Computed values

crystal & space group & system & method & result & measured \\
\hline
monoclinic Ga2Se3 & - & - & HSE06 hybrid DFT & calculated minimum direct energy gap 2.11 eV; bandgap calculated with spin–orbit coupling (SOC) 2.05 eV & band gap = 2.28 eV (optical absorption edge), band gap = 1.96 eV (β, 300 K, indirect, electroabsorption) \\
Ag2S2SnTe & No. 36 & - & an optimally tuned hybrid (PBE-based) & tuned amount of Fock exchange in the short range 26.6 %; quadratic spread of the Wannier function used to tune the functional 2.06 Å² & - \\
In5La3O12(12-1) & No. 6 & - & r2SCAN meta-GGA & surface formation energy 1.11 J m-2 & - \\
MgZn4Te5 & I-4 & temperature: 300 & r2SCAN+rVV10 & r2SCAN-BTE phonon thermal conductivity at 300 K, maximised over all directions 14.91 W/m·K; isotopically pure average lattice thermal conductivity at 300 K (r2SCAN, BTE) 15.06 W/m·K; relative weight of four-phonon processes in the scattering of heat-conducting phonons at 300 K (r2SCAN Boltzmann transport) 20.2 %; mean free path above which phonons carry half of the heat at 300 K (Boltzmann transport, r²SCAN) 499.0 nm; a-axis lattice thermal conductivity at 300 K (r2SCAN, phonon BTE) 14.91 W/m·K; lattice thermal cond. κ_latt ∥ b (T = 300 K, r2SCAN, Boltzmann eq.) 14.91 W/m·K & - \\
Cs2AgAlCl6 & Fm-3m & carriers: both & PBEsol, with HSE06's band energies & hole mobility along the highest-mobility axis (full matrix elements) 1 cm²/Vs; weighted hole mobility μ(m*_DOS/m_e)^(3/2) 26 cm²/Vs; τ_m (holes) 1 fs; thermopower magnitude at a hole density of 10¹⁸ cm⁻³ from the same model 670 uV/K; acoustic-phonon share of the inverse hole mobility 1/μ_h (nearest 5%) 15 %; hole DOS effective mass from the HSE06 band structure 7.72 m_0 & - \\
Sr5Rh14B10 & Fmmm & - & r2SCAN meta-GGA & net transport spin polarization along the majority-spin direction 0.00 % & - \\
trigonal Ge2Sb2Te5 & - & - & r2SCAN+rVV10 & volumetric mass density 6.27 g/cc; energy above the convex hull of competing phases 29 meV atom⁻¹; cohesive energy 2.99 eV/atom; density of states at the Fermi level 0.06 per eV per atom & density = 6.441 g/cm³ (trigonal, X-ray density) \\
beta-BFe & - & - & r2SCAN meta-GGA & largest local moment 2.19 μB; magnetization 0.00 T; spin polarization ratio at the Fermi energy (absolute value) 0.00 %; energy of the lowest non-ferromagnetic order relative to the ferromagnetic state -11 meV per magnetic atom & ordered moment = 1.1 μB (for Fe, 4 K, magnetisation), saturation moment per atom = 0.56 μB (extrapolated to 0 K) \\
ErZnAsO & P4/nmm & - & r2SCAN+rVV10 & bulk modulus B_0 91 GPa & - \\
Cd2Se3Zn & No. 44 & - & derived from AMSET without the carriers' screening of phonons (r2SCAN's bands fitted to HSE06's, with spin-orbit coupling), and from the phonons' Boltzmann equation (r2SCAN+rVV10) & n-type zT_max at 600 K with κ_lat extrapolated from 300 K 0.104 & - \\
Hf5Sc & No. 189 & - & Ziman's formula (on r2SCAN's electron-phonon coupling, with PBEsol's spin-orbit correction) & temperature coefficient of the phonon-limited resistivity at 300 K (r2SCAN, with any spin-orbit correction) 0.350 % per K & - \\
GaPSc2(101) & No. 63 & - & r2SCAN meta-GGA & surface formation energy 1.03 J m-2 & - \\
Sr2Y3Te6 & C2/m & - & r2SCAN+rVV10 & V/N 34.7 Å³/atom & - \\
BN & F-43m & - & DD-r2SCANH & calculated band gap E_g 6.70 eV & band gap = 6.4 eV (zincblende, 300 K) \\
BaP2Sn2 & No. 166 & - & r2SCAN+rVV10 & V/N 27.4 Å³/atom & - \\
L12 LaSn3 & No. 221 & - & r2SCAN+rVV10 & shear modulus 30 GPa; modulus of elasticity 78 GPa & Young's modulus = 64 GPa (nanoindentation) \\